DFT results

zinc tin trioxide in C2/m, monoclinic / WC (remark: doubtful) / hole mass (harmonic mean over directions): 2.528 m_e
ordered Sn<sub>0.5</sub>Si<sub>0.25</sub>Ge<sub>0.25</sub>O<sub>2</sub> in Pmmm, orthorhombic / DFT (LDA) / mean electron effective mass: 0.23 m_e
ordered Ta<sub>0.6</sub>Nb<sub>0.4</sub>C in R-3m, rhombohedral / r²SCAN+D3(BJ)-ATM+SOC (remark: doubtful: it includes the strain energy of another functional's geometry) / formation energy: -0.73 eV/atom
SrPbS<sub>2</sub>O<sub>6</sub> in Pm, monoclinic / HSEsol / calculated band gap: 4.77 eV
SnSiO4 in C2221 / DFT-PBEsol / mean electron effective mass: 0.54 m_e
WTiTe4, sheet / DFT (LDA) / density of states within about 0.4 eV of the Fermi level: 0.782 states/eV per atom
Al<sub>7</sub>P<sub>2</sub>As<sub>2</sub>Sb<sub>3</sub> in R3m, rhombohedral / DFT-PBEsol / lattice constant a: 4.118 Å / lattice constant c: 70.88 Å
ditantalum pentoxide (010) surface in Cmmm, orthorhombic, film 13.1 angstroms in thickness / PET-OMAD-S (machine-learned potential) / surface energy: 0.76 J/m2
ordered Ge<sub>0.0625</sub>Si<sub>0.9375</sub> in Amm2, orthorhombic, point defect P<sub>Si</sub> (site 10 of 11), substitution level 1/30 / DFT-PBEsol / lattice constant a: 3.858 Å / lattice constant b: 7.714 Å / lattice constant c: 21.63 Å / mean distance from the doped site to its 4 nearest neighbours: 2.344 Å / change in volume per atom: -0.847 %
Ga3NPAs in Cm / MACE-MPA-0 (machine-learned potential) / volume: 18.3 Å³/atom
defect chalcopyrite CdAl<sub>2</sub>Te<sub>4</sub> in I-4, tetragonal / DFT-PBE / lattice constant a: 6.276 Å / lattice constant c: 11.93 Å; vs measured: a = 6.011, c = 12.21 Å (powder)
Ni3Fe in I4/mmm, Pt substituting for Ni (site 1 of 2), 1 in 24 / r²SCAN+rVV10 (remark: doubtful: it includes the strain energy of another functional's geometry) / substitution energy: -0.28 eV